Calculated properties

When Mo1 Pd3 Se8 [No. 148] is calculated with HSE (remark: doubtful: a missing or small moment may come from starting with too little spin, or none), the volume is 19.5 Å3/atom.
When Ge2 O1 S6 Sr2 Zn1 [No. 113] is calculated with GGA-PBEsol, the volume is 22.4 Å3/atom. Experiment gives it a volume of 22.92 Å³/atom (293 K, diffraction).
When Co6 Ge2 Sc1 U3 [No. 156] is calculated with r²SCAN (remark: doubtful), the volume is 14.4 Å3/atom.
When C3 Mo1 Ta1 Ti2 [No. 2] is calculated with GGA-PBEsol, the volume is 11.5 Å3/atom.
We ran GGA-PBEsol on Mn1 Mo1 V2 [No. 216] and found that its volume is 12.7 Å3/atom.
When Ag1 Cu1 [No. 51] is calculated with EAM (force field), the volume is 14.6 Å3/atom.
We ran SevenNet-l3i5 (machine-learned potential) on Cd1 F8 H4 Sr1 [No. 22] and found that its volume is 11.9 Å3/atom.
We ran r²SCAN on In3 Pt2 Y2 [No. 12] and found that its volume is 22.1 Å3/atom.
When Cl3 F1 Rb2 V1 [No. 71] is calculated with MACE-MPA-0 (machine-learned potential) (remark: not the ground state), the volume is 26.6 Å3/atom.
When Bi4 O10 Si1 Sn1 [No. 8] is calculated with HSE, the volume is 15.3 Å3/atom.
When Cu4 Se1 Si2 Te7 Zn2 [No. 1] is calculated with GGA-PBEsol, the volume is 25.4 Å3/atom.
When B1 Bi2 Pd6 [No. 225] is calculated with r²SCAN, the volume is 16.6 Å3/atom.